FeKSi2O6 [Fdd2] | r2SCAN+U | largest atomic magnetic moment: 3.83 μB | μ_0M_s: 0.00 T | E(lowest non-FM order) − E(FM): -5 meV per magnetic atom
magnesium tetraboride (MgB4) [Pnma] | PBE | volume per atom: 9 Å3/atom; vs observed: volume = 9.04 Å³/atom (diffraction)
OsCaCs2H6 [Fm-3m] | r2SCAN | calculated smallest direct gap: 1.65 eV
Sc3Te [Pm-3m] | PBE | volume per atom: 23 Å3/atom
NaCl-type calcium telluride | r2SCAN+rVV10 | bulk modulus B_0: 42 GPa; vs observed: bulk modulus = 42 GPa (NaCl type, mean cation polyhedral modulus, equals crystal's by symmetry)
PdFeLiF6 [R3] | r2SCAN+U | calculated smallest direct gap: 2.58 eV
TiZnNa2O4 [P2/c] | r2SCAN | calculated smallest direct gap: 3.34 eV
Tc2Al3 [P-3m1] | r2SCAN | magnetic moment per atom: 0.0 μB/atom
GaMg3N3 [R3m] | r2SCAN | volume per atom: 12 Å3/atom
CuCa2O2Br2 [I4/mmm] | r2SCAN | magnetic moment per atom: 0.0 μB/atom
LaB8 [R-3m] | PBE | bulk modulus B_0: 209 GPa
MgLi2Br4 [Cmmm] | AFQMC on cohesion (with the RPA's size correction) | atomisation energy per atom calculated with AFQMC: 3.29 eV atom⁻¹ | proportion of the cohesion energy arising from correlation effects: 28 %